Computed values

According to r2SCAN meta-GGA, Y₂Sn₃ in No. 63 has a volume of 28.4 Å³ per atom.

According to HSE06 hybrid DFT, Cd4Hg3S6Se in R3m has a volume of 26.2 Å³ per atom.

According to r2SCAN meta-GGA, CuAu3Ag2In4Sn2 in Amm2 has a volume of 22.4 Å³ per atom.

According to DFT (PBEsol), Ni₃HgAl₂ in No. 123 has a volume of 12.8 Å³ per atom.

According to r2SCAN meta-GGA, PdNi₃GeSi₃ in No. 146 (uniaxial [11-20] strain of -2%) has a volume of 12.3 Å³ per atom.

According to r2SCAN meta-GGA, Nb₃Cr₃C₂N₄ in No. 156 has a volume of 10.0 Å³ per atom.

At the HISS level, MgZn₃S₄ in No. 215 shows a volume of 20.3 Å³ per atom.

At the rigid-ion Morse (force field) level, CaAl₂O₄ in No. 11 shows a volume of 10.2 Å³ per atom. When CaAl2O4 (P21/c) is measured, the volume is 12.76 Å³/atom (diffraction).

At the DFT (PBEsol) level, Hf₅Ga₆ in No. 65 shows a volume of 18.1 Å³ per atom.

According to SevenNet-l3i5 (machine-learned potential), Cd₂Y₄Au₄ZnAgIn₆ in No. 44 has a volume of 22.8 Å³ per atom.

At the HSE06 hybrid DFT level, SrPbH2O2ClBr in P3m1 (+1.6% uniaxial strain along [11-20]) shows a volume of 19.8 Å³ per atom.

According to r2SCAN meta-GGA, monoclinic AgCNS (uniaxial [100] strain of +1.5%) has a volume of 17.9 Å³ per atom. Experimentally, unstrained AgCNS (C2/c) has a volume of 18.00 Å³/atom (293 K, diffraction).

At the PET-MAD-S 1.6 (machine-learned potential) level, ZrTi3N4 in Pm-3m shows a volume of 10.3 Å³ per atom.

According to r2SCAN meta-GGA, La₁₀Ag₈ZnAu in No. 139 has a volume of 27.6 Å³ per atom.

At the HSE06 hybrid DFT level, Mg₂ZrNi₄Ge in No. 123 shows a volume of 13.9 Å³ per atom.

At the DFT (PBEsol) level, Cu₂CdSiS₂Te₂ in No. 5 shows a volume of 22.6 Å³ per atom.

At the DFT-LDA level, PdSnSe4 in C2/m (started as C2/m) shows a volume of 22.0 Å³ per atom.

At the HSE12s level, MnInAl2 in I4/mmm (remark: doubtful) shows a volume of 18.9 Å³ per atom.

According to DFT (PBEsol), Bi₂GaS₄Cl in No. 12 (at a pressure of 1.5 GPa) (remark: doubtful: it relaxed to a cell whose proportions differ from the given one's by over 8%) has a volume of 21.0 Å³ per atom.

According to PET-OMAD-S (machine-learned potential), TiWO₅ in No. 26 (uniaxial [100] strain of -0.75%) has a volume of 15.8 Å³ per atom.

According to HSE06 hybrid DFT, MgAg₂ZrSe₄ in No. 82 has a volume of 27.7 Å³ per atom.

At the PET-MAD-S 1.6 (machine-learned potential) level, PbHgS2 in P3m1 shows a volume of 30.7 Å³ per atom.

At the PET-OMat-S (machine-learned potential) level, Fe₇Ni in No. 65 ((001) in-plane biaxial strain of +2.4%) shows a volume of 11.8 Å³ per atom.

According to r2SCAN meta-GGA, Y₆AgIn₅ in No. 65 (uniaxial [001] strain of -0.8%) has a volume of 26.1 Å³ per atom.

According to optPBE-vdW, KZn₄As₃ in No. 123 has a volume of 22.8 Å³ per atom.

According to r2SCAN meta-GGA, LaAlGeN₂O₂ in No. 156 has a volume of 14.6 Å³ per atom.

According to r2SCAN meta-GGA, Pb₄Cd₂TeSSe₄ in No. 5 ((100) in-plane biaxial strain of +1.6%) has a volume of 28.3 Å³ per atom.

At the r2SCAN meta-GGA level, Rb₃KIn₄Sb₄H₄ in No. 160 shows a volume of 30.5 Å³ per atom.

According to optB88-vdW, W2Ti2S3Te5 in P3m1 has a volume of 24.2 Å³ per atom.

At the rVV10 level, C9H5N in P-1 (-1.5% biaxial strain in the (010) plane) shows a volume of 10.6 Å³ per atom. Measurements on unstrained C9H5N (P-1) find a volume of 11.57 Å³/atom (173 K, diffraction).

According to PET-MAD-S 1.6 (machine-learned potential), tetragonal zircon BiVO4 in I41/amd has a volume of 14.3 Å³ per atom. Experiment gives it a volume of 14.63 Å³/atom (diffraction).

According to DFT (PBEsol), MnPtNiAl in No. 216 (at a pressure of 4 GPa) has a volume of 12.8 Å³ per atom.